Simulation summary

cadmium telluride (CdTe), film, in (110) orientation,, thickness ≈ 9 Å, Se substituted for the outermost Te by r²SCAN → ionization potential 5.73 eV
GeSb2SeTe3, neutral Ge vacancy in a sheet, 28-atom cell, from the pure elements by MACE-MPA-0 (machine-learned potential) → formation energy 1.02 eV
R8 silicon(10-11) surface, 5.8 Å thick hydrogen-passivated film by GGA-PBE → theoretical band gap 1.19 eV [observed: bulk Si (diamond-type): band gap = 1.1 eV (indirect)]
ordered AlTe₀.₂₅Se₀.₅S₀.₂₅ [P3m1, #156], neutral V_S center, 32-atom host supercell, chemical potentials taken from the elemental phases by PBE+D3(BJ) → formation energy 4.10 eV
As3 B2 Ga1 [Cmc2₁, #36] by GGA-PBEsol → volume 16.2 Å³/atom
Cu1 La1 O4 Sr1 [I4mm, #107], neutral V_La center, 35-atom host supercell, chemical potentials taken from the elemental phases by GGA-PBE (remark: doubtful: it includes the strain energy of another functional's geometry) → formation energy 10.33 eV
cubic vanadium carbide, Ti_V center, 6.25% Ti doping by GGA-PBEsol → density of states within about 0.4 eV of the Fermi level 0.524 states/eV per atom
C1 Mo1 N1 Ti1 [P3m1, #156] by GGA-PBE → density of states within about 0.4 eV of the Fermi level 0.352 states/eV per atom, spin polarisation near the Fermi level -0.25 %, largest spin moment on one atom 0.527 μB
NaCl-type thorium mononitride by r²SCAN → volume 17.3 Å³/atom [observed: volume = 17.01 Å³/atom (diffraction)]
GaAl2Sb3 [P3m1], neutral Ga vacancy (site 2 of 2), 36-atom cell, from the pure elements by GGA-PBEsol (remark: doubtful) → formation energy 2.09 eV
ordered CuHg₀.₅Zn₀.₅(110) surface [Pmmm, #47], film thickness 4.3 Å by GGA-PBEsol → density of states within about 0.2 eV of the Fermi level 0.433 states/eV per atom
Mo1 Se1 Te1 [P-3m1, #164], 2D sheet, 2-layer stack by r²SCAN → theoretical smallest direct gap 1.324 eV